Simulation summary

1. PbHgSSe (P6_3mc): HSE06 (remark: without LO-TO splitting) ω_max(Γ) 199 cm-1
2. HgGeS (P3m1), biaxially strained by +2.4% in the (0001) plane: r2SCAN+rVV10 (remark: without LO-TO splitting) ω_max(Γ) 361 cm-1
3. In2Te5 (I4/m), -4.5% equibiaxial strain in (001), other strain components zero: PET-OMAD-S (machine-learned potential) (remark: without LO-TO splitting) ω_max(Γ) 198 cm-1
4. CsGeSe3 (P-1), cell parameters taken from CsSnSe3: PBEsol (remark: without LO-TO splitting) ω_max(Γ) 292 cm-1
5. LuGeNO2 (Imma): PBEsol (remark: without LO-TO splitting) ω_max(Γ) 754 cm-1
6. In4GaAs4Sb (R3m): PBEsol (remark: without LO-TO splitting) ω_max(Γ) 245 cm-1
7. Ta2W3C2N3 (P3m1): PET-OMAD-S (machine-learned potential) (remark: without LO-TO splitting) ω_max(Γ) 709 cm-1
8. SnZnCu2SeTe3 (Cm): PBEsol (remark: without LO-TO splitting) ω_max(Γ) 204 cm-1
9. RhLiRbCsBr6 (P3m1), +3% equibiaxial strain in (11-20), other strain components zero: PBEsol (remark: without LO-TO splitting) ω_max(Γ) 271 cm-1
10. CdRb2F4 (I4/mmm), biaxially strained by +1.6% in the (001) plane: PBEsol (remark: without LO-TO splitting) ω_max(Γ) 368 cm-1
11. Ir3Nb2 (Immm): r2SCAN (remark: without LO-TO splitting) ω_max(Γ) 236 cm-1
12. Li2CdSnS4 (I-42m), +1.5% biaxial strain in the (001) plane: PBEsol (remark: without LO-TO splitting) ω_max(Γ) 384 cm-1
13. Na2CuPS4 (I-42m): PBEsol (remark: without LO-TO splitting) ω_max(Γ) 517 cm-1
14. Ti2Ta2GeSi (P4mm): PBEsol (remark: without LO-TO splitting) ω_max(Γ) 418 cm-1
15. Pb2ZnCdSb4 (I-4): SevenNet-l3i5 (machine-learned potential) (remark: without LO-TO splitting) ω_max(Γ) 164 cm-1
16. AgPtW (P4/nmm), biaxially strained by +2.4% in the (001) plane: PET-OMat-S (machine-learned potential) (remark: without LO-TO splitting) ω_max(Γ) 197 cm-1
17. Na3N (Pm-3m): PBEsol (remark: without LO-TO splitting) ω_max(Γ) 382 cm-1
18. BiMgAu (C2/m), cell parameters taken from AgMgBi: r2SCAN (remark: without LO-TO splitting) ω_max(Γ) 236 cm-1
19. AlPt2Hf2Sb (I-42d): r2SCAN (remark: without LO-TO splitting) ω_max(Γ) 304 cm-1
20. Bi2Zn2SrBa3Sb2 (Pm): HSE06 (remark: without LO-TO splitting) ω_max(Γ) 189 cm-1
21. CoNiAgCu (Pmm2): EAM (force field) (remark: without LO-TO splitting) ω_max(Γ) 250 cm-1
22. TiCu2Al (Fm-3m): HSE06 (remark: without LO-TO splitting) ω_max(Γ) 291 cm-1
23. Rb2NaZrOF5 (I4mm): r2SCAN (remark: without LO-TO splitting) ω_max(Γ) 784 cm-1
24. Nb2W3Mo4 (P-3m1), -1% biaxial strain in the (0001) plane: r2SCAN (remark: without LO-TO splitting) ω_max(Γ) 261 cm-1
25. CrB-type TaB, uniaxial strain ∥ [001]: -0.75%: HSE06 (remark: without LO-TO splitting) ω_max(Γ) 630 cm-1
26. InGaP2 (Cmmm), at 3 GPa: N12 (remark: without LO-TO splitting) ω_max(Γ) 406 cm-1 [expt.: InGaP2 (alloy, F-43m) at ambient pressure: highest zone-centre phonon = 372 cm⁻¹ (infrared transmission)]
27. Mg4HgSSe4 (R3m): r2SCAN (remark: without LO-TO splitting) ω_max(Γ) 367 cm-1
28. Cd5STe4 (I-4): Stillinger-Weber (force field) (remark: without LO-TO splitting) ω_max(Γ) 335 cm-1
29. Ga3Pd2 (P-3m1): r2SCAN (remark: without LO-TO splitting) ω_max(Γ) 218 cm-1
30. ScAcF6 (R-3m), at 8 gigapascals: PBEsol (remark: without LO-TO splitting) ω_max(Γ) 606 cm-1
31. GaYOSe2 (P4/nmm), cell parameters taken from YInOSe2: r2SCAN (remark: without LO-TO splitting) ω_max(Γ) 483 cm-1
32. BiSnAu (F-43m): MACE-MPA-0 (machine-learned potential) (remark: without LO-TO splitting) ω_max(Γ) 86 cm-1